{"formula": "InTe", "sg": "C2/m, #12", "xc": "PET-MAD-S 1.6+D3(BJ) (machine-learned potential)", "remark": "doubtful: it relaxed to a cell whose proportions differ from the given one's by over 8%", "E_form [eV per atom]": -0.44, "experiment": "InTe (I4/mcm): formation enthalpy = -71.2 kJ/mol (298.15 K, direct synthesis in a calorimetric bomb)"}